With r²SCANh, we obtain for InI₂ [Pnna, No. 52] (remark: without LO-TO splitting) a highest optical phonon frequency at Γ of 192 cm⁻¹. With r2SCAN meta-GGA, we obtain for MAX-phase Cr₂AlC a solar-weighted absorptance of a planar surface of 50 %, a visible light transmission (VLT) at 10 nm film thickness of 26 %, a negative of the ratio of the real to the imaginary part of the permittivity at 633 nm of 0.00, a reflectance R at λ = 633 nm of 48 %, an average interband ε2 from 800 to 2500 nm of 23.8 and a volume-normalized absorption cross-section of a small spherical particle in water, averaged over λ = 700–1350 nm of 4.86 μm² per μm³. With r2SCAN meta-GGA, we obtain for zinc-blende CuCl(100) an E_surf of 0.11 J/m2. With r2SCAN meta-GGA, we obtain for Pd₄Cu [I4/m, No. 87] a transport spin polarization (negative if minority spins dominate) of 24 %, a lowest Drude plasma frequency in any crystal direction of 4.46 eV, an ωp (maximum over directions) of 4.52 eV, an electron mean free path–resistivity product λρ_0 of 11.1 10⁻¹⁶ Ω m², a product of bulk resistivity and mean free path along the most favourable axis of 10.5 10⁻¹⁶ Ω m² and a (ρλ)_max (worst axis) of 11.4 10⁻¹⁶ Ω m². Calculations on MnNiAs [Pnma, No. 62] with r2SCAN meta-GGA yield a formation energy of -0.40 eV/atom. Calculations on PrZn₂P₂ [P3̄m1, No. 164] with r2SCAN meta-GGA yield a formation energy of -0.82 eV/atom. With strained cells' stresses (r²SCAN+rVV10), we obtain for Ag₂MgGeTe₄ [I4̄, No. 82] (temperature: 600, bands: hse06, carriers: electrons, doping: 19) a longitudinal modulus M passed to AMSET of 62 GPa. Calculations on the (110) surface of Ag2MnGeTe4 [I-42m] with r2SCAN meta-GGA (remark: may be polar) yield an E_surf of 0.35 J/m2. Calculations on FeCo3Ge [Cmcm] with r²SCAN+rVV10 yield a magnetization M of 1.49 μB per atom. Calculations on HfZr₄N₄ [I4/m, No. 87] with r2SCAN meta-GGA yield a bulk modulus of 223 GPa. Calculations on CaBe2Ge2-type SmNi₂As₂ with GGA-PBEsol yield an ω_log of 12.3 meV, a clean-limit London penetration depth of 58 nm, a clean-limit coherence length of 3193 nm and a λ × mean-squared phonon energy of 91 meV². With r²SCAN+rVV10, we obtain for ZrCu₄In [F4̄3m, No. 216] an intermediate principal plasma energy normalized to the largest of 1, a solar-weighted absorptance of a planar surface of 36 %, a visible light transmission (VLT) at 200 nm film thickness of 0.00 %, a negative of the ratio of the real to the imaginary part of the permittivity at 555 nm of 0.78, a reflectance R at λ = 555 nm of 71 % and a 555 nm reflectivity contrast between light polarizations of 0 points. Calculations on KTiIO₆ [P312, No. 149] with HSE06 hybrid DFT yield a theoretical energy band gap of 3.86 eV. With r2SCAN meta-GGA, we obtain for CrMnSb₂ [P3̄m1, No. 164] a site magnetic moment (max.) of 3.95 Bohr magnetons, a spontaneous magnetization of 0.95 T, an absolute value of the spin polarization at EF of 64 % and a magnetic energy difference ΔE = E_other − EFM (lowest-energy other order) of 53 meV per magnetic atom. Calculations on ZnAuGaSe3 [Cm] with HSE06 hybrid DFT yield a HSE06 Fermi surface complexity factor for electrons of 0.9, a smallest principal electron effective mass (HSE06) of 0.07 m_0, a largest principal electron effective mass (HSE06) of 0.10 m_0, a minimum same-k energy spacing from the lowest conduction band to the next near the conduction band minimum in HSE06 of 2.09 eV, an assured Nv*K* for electrons (HSE06) of 0.9 and an assured HSE06 electron DOS effective mass of 0.08 m_0. With r2SCAN meta-GGA, we obtain for Cu(BF₄)F [C2/c, No. 15] a density of 3.29 g/cc, a decomposition energy (negative if stable) of -34 meV/atom and a cohesive energy Ec of 4.60 eV/atom. Calculations on CsAuTe [Pmma, No. 51] with rev-vdW-DF2 yield a magnetization M of 0.00 μB per atom. Calculations on MnGa₂O₄ [Fd3̄m, No. 227] (temperature: 300, mass of: Ga, mass: 52.0) with Boltzmann equation in r²SCAN+U, with Ga's mass set to 52 yield an average frequency-normalised phonon broadening at room temperature from Boltzmann transport in r2SCAN+U with a modified mass for one element of 1.80 %, an off-diagonal fraction of the phonon thermal conductivity at room temperature in an r2SCAN+U BTE calculation with the mass of one atomic species changed of 4.00 %, a τ_4ph⁻¹/τ_tot⁻¹ of heat-carrying modes (300 K, BTE, r²SCAN+U, modified mass for one element) of 3.0 % and a phonon mean free path at 50% cumulative lattice thermal conductivity at room temperature (BTE, r2SCAN+U, one element's mass changed) of 88.3 nm. Calculations on Pt₃In₇ [Im3̄m, No. 229] with r2SCAN meta-GGA yield a density of 10.74 g/cc, a decomposition energy (negative if stable) of 14 meV/atom, a cohesive energy Ec of 3.92 eV/atom and a Fermi-level density of states of 0.19 per eV per atom. With r²SCAN+rVV10, we obtain for PbLa₂Se₄ [I4̄2d, No. 122] a bulk modulus of 64 GPa. Calculations on Sn₆Se₅(221̄) [C2/m, No. 12] with r²SCAN+rVV10 yield a vacuum work function of 4.36 eV. Calculations on Hf₂N₂S [Immm, No. 71] with HSE06+D3 yield a cell volume per atom of 16.2 Å³ per atom. Calculations on GaAlN₂ [P3m1, No. 156] with a calculation of effective masses (r²SCAN on HSE06's structure, without spin-orbit coupling) yield an electron effective mass for density of states calculations of 0.25 m_0, a m*_DOS,h of 2.80 m_0, an average hole effective mass of 1.68 m_0, a minimum interband spacing to the next-higher band over near-edge electron states of 2.75 eV, a m*e along the lightest axis of 0.25 m_0 and a maximum directional electron effective mass of 0.26 m_0. With AMSET without the carriers' screening of phonons (r²SCAN's bands fitted to HSE06's, with spin-orbit coupling), we obtain for Mg2VN3 [Cmc21] a POP share of the total hole scattering rate at 900 K (pure crystal) of 75 %, a p-type power factor anisotropy at 900 K (AMSET, best-axis peak over worst-axis value at the same doping) of 4.2, an AMSET best-axis power factor S²σ at optimal hole doping at 900 K of 14.9 μW/(cm K²), an AMSET electrical conductivity at 900 K for a hole concentration of 10¹⁹ cm⁻³ of 3 S/cm and a hole mobility at p = 10¹⁹ cm⁻³ and 900 K (AMSET) of 2 cm²/Vs. With Meep, on r²SCAN+rVV10, we obtain for GaSnSb [I4mm, No. 107] (gap: HSE06, wavelength: 193, period: 100, width: 30, height: 300) a polarization extinction ratio (PER) of the wire grid at 193 nm of 12.2 dB and a WGP transmission T (λ = 193 nm) of 20 %. With phonons alone in r²SCAN, at 300 K, we obtain for Sc4Ga2O [I4/mmm] an electron mean free path λ at room temperature (r2SCAN, with any SOC correction) of 13.0 nm and a ρph(300 K) from r2SCAN with any SOC correction of 63.90 μΩ·cm. Calculations on Lu₂Se₂S [Immm, No. 71] with AMSET without the carriers' screening of phonons (r²SCAN's bands fitted to HSE06's, with spin-orbit coupling) yield a POP share of the total hole scattering rate at 600 K (pure crystal) of 99 %, a p-type power factor anisotropy at 600 K (AMSET, best-axis peak over worst-axis value at the same doping) of 1.5, an AMSET best-axis power factor S²σ at optimal hole doping at 600 K of 4.5 μW/(cm K²), an AMSET electrical conductivity at 600 K for a hole concentration of 10¹⁹ cm⁻³ of 24 S/cm and a hole mobility at p = 10¹⁹ cm⁻³ and 600 K (AMSET) of 15 cm²/Vs. Calculations on Mg₆ZrO₈ [Fm3̄m, No. 225] (temperature: 600, mass of: Zr, mass: 47.9) with Boltzmann equation in the hybrid HSE06, with Zr's mass set to 47.9 yield a κC/(κP + κC) at T = 600 K (phonon BTE, HSE06, mass substitution on one element) of 23.14 %, a relative contribution of four-phonon processes to the scattering of heat-carrying modes at 600 K, from the HSE06 Boltzmann transport equation with the atomic mass of one element modified of 13.8 %, a Λ50% of κL accumulation (600 K, BTE, HSE06, one element's mass changed) of 11.5 nm, a κ_lat(600 K) along the a axis from the BTE with HSE06 force constants and mass substitution on one element of 4.30 W/m-K, a lattice thermal conductivity along the b axis at 600 K from the Boltzmann transport equation in HSE06 with the atomic mass of one element changed of 4.30 W/m-K and a κph parallel to c at 600 K from the Peierls–Boltzmann equation at the HSE06 level, with one element assigned a different mass of 4.30 W/m-K. Calculations on ScSb3Te6 [R-3m] with HSE06+D3 yield a theoretical Eg (direct) of 0.73 eV, a theoretical energy gap including spin-orbit interaction of 0.63 eV, a density of 6.53 g/cc and a decomposition energy (negative if stable) of 11 meV/atom. Calculations on Ruddlesden-Popper Ba₂PbO₄ with strained cells' levels (r²SCAN, without spin-orbit coupling) yield an electron DP constant of 3.2 eV. With r²SCAN+rVV10, we obtain for YRh [Cmcm, No. 63] a formation energy of -0.79 eV/atom. Experiment gives YRh (Pm-3m) a formation enthalpy of -152 kJ/mol, or -0.789 eV/atom. With r2SCAN meta-GGA, we obtain for CaCdO₂ [R3̄m, No. 166] a cell volume per atom of 13.3 Å³ per atom.